AlB2-type TaB2 [P6/mmm], -2% biaxial strain in the (11-20) plane
functional: DFT (PBEsol)
strain normal to the (11-20) plane: 1.204 %

Ti2CSn MAX phase
functional: PET-OMat-S (machine-learned potential)
volume: 15.1 Å³ per atom

zinc(II) sulfate (ZnSO4) [I-4]
functional: DFT (PBEsol)
shear modulus (Hill average): 11.08 GPa
Young's modulus (Hill average): 27.85 GPa
elastic constant C11: 33.80 GPa
elastic constant C12: 2.05 GPa
elastic constant C13: 18.79 GPa

epsilon-titanium(II) hydride [I4/mmm]
functional: DFT-LDA
density of states within about 0.2 eV of the Fermi level: 0.361 states/eV per atom
mean Fermi velocity: 2.549 10⁵ m/s

antifluorite dimagnesium germanide
functional: DFT (PBEsol)
longitudinal speed of sound in a polycrystal: 5.940 km/s
transverse speed of sound in a polycrystal: 3.696 km/s
elastic Debye temperature: 436.7 K
expt.: Debye temperature = 488 K (calorimetric, specific heat)

tr3-calcium disilicide, external pressure of 4 GPa
functional: DFT (PBEsol)
resistivity from phonons at 300 K (in the basal plane): 36.81 μΩ cm
resistivity from phonons at 300 K (along c): 25.13 μΩ cm
electron-phonon coupling constant λ: 0.166
electrons' mean free path at 300 K: 13.63 nm
expt.: CaSi2 (3-layer polytype, R-3m) at ambient pressure: resistivity = 33.2 μΩ cm (polycrystal, 273 K)

MgZn2Se3 [I-4m2]
functional: MS2
hole mass (harmonic mean over directions): 0.366 m_e

ScAlN2 [P4/mmm]
functional: DFT-LDA
bulk modulus: 241 GPa

alpha-elemental boron [R-3m], -2% biaxial strain parallel to (0001)
functional: optB86b-vdW
volume: 7.0 Å³ per atom
expt.: unstrained B (R-3m): volume = 7.32 Å³/atom (diffraction)

rock-salt lead monoselenide [Fm-3m]
functional: GFN1-xTB (tight binding)
shear modulus (Hill average): 47.39 GPa
Young's modulus (Hill average): 122.3 GPa
elastic constant C11: 284.4 GPa
elastic constant C12: 3.37 GPa
elastic constant C44: 18.07 GPa
Poisson's ratio (Hill average): 0.290
expt.: shear modulus = 25.3 GPa (rock salt, ultrasonic sound velocity), Young's modulus = 66.9 GPa (clausthalite), C11 = 123.7 GPa (rock salt, 298 K), C12 = 19.3 GPa (300 K), C44 = 15.53 GPa (cubic, single crystal, 298 K), Poisson's ratio = 0.291 (isotropic average of measured elastic constants)

AlP [F-43m], on the lattice of AlAs
functional: GW (G₀W₀@PBE)
theoretical smallest direct gap: 3.203 eV
expt.: unstrained AlP (F-43m): smallest direct gap = 3.6 eV (298 K)

HfTiSi4 [F222]
functional: DFT (PBEsol)
volume: 14.8 Å³ per atom